- TaNbCN (P3m1): PET-OMat-S (machine-learned potential) lowest optical phonon frequency at Γ (imaginary shown as negative) 156.5 cm^-1
- CaF2-type cobalt disilicide: DFT-PBE c$_{44}$ 83.45 GPa, ν$_{VRH}$ 0.331, longitudinal sound speed in the polycrystalline material 7.284 km/s, transverse sound velocity v$_{t}$ of the polycrystalline aggregate 3.658 km/s, Debye characteristic temperature from elastic data 519.7 K; vs experiment: C44 = 84 GPa (single crystal, 298 K, ultrasonic), Debye temperature = 520 K (calorimetric, low-temperature specific heat)
- TaBiBa$_{2}$O$_{6}$ (Pmm2, No. 25): LAK computed E$_{g}$ (direct) 2.788 eV; vs experiment: TaBiBa2O6 (R-3): band gap = 3.2 eV (film, 40 nm, optical absorption)
- ordered Hf$_{0.125}$Ti$_{0.875}$Si (Pmmm, No. 47), uniaxial [010] strain of +1.6%: PET-MAD-S 1.6 (machine-learned potential) mean atomic volume 14.9 Å3/atom
- CsPbBr2I (Imma), Imma order: PET-OMat-S (machine-learned potential) mean atomic volume 46.2 Å3/atom
- SnVS$_{4}$ (P2/m, No. 10): DFT-HSE06 (remark: not the ground state) maximum site-projected spin moment 1.152 μB
- hexagonal ThCu2H2 (P6/mmm): DFT-PBEsol heat of formation -0.31 eV/atom
- Fe$_{2}$B$_{2}$Si (Cmcm, No. 63): DFT-PBE magnetic moment per atom 0.49 μB per atom
- In$_{3}$Co (P4$_{2}$/mnm, No. 136), (001)-plane biaxial strain: +1.5%, cell clamped out of plane: SCAN D(E) averaged from about 0.4 eV below to about 0.4 eV above E$_{F}$ 0.418 states/eV per atom
- NbTaO$_{5}$ (I4mm, No. 107): DFT-PBEsol m$_{e}$* 0.38 m₀
- Co$_{3}$Ti$_{3}$GeSi$_{2}$ (P$\bar{6}$2m, No. 189), P = 6 GPa: DFT-PBEsol mean atomic volume 12.5 Å3/atom
- germanium(IV) oxide (GeO$_{2}$) (C2/c, No. 15): DFT-PBEsol cell length a 9.161 Å, length of lattice vector b 4.954 Å, lattice parameter c 9.038 Å, crystallographic density D$_{x}$ 3.709 g/cc, mean nearest-neighbour (NN) spacing 1.737 Å, lattice angle β of the conventional cell 114.0 deg; vs experiment: GeO2 (phase not stated): density = 4.28 g/cm³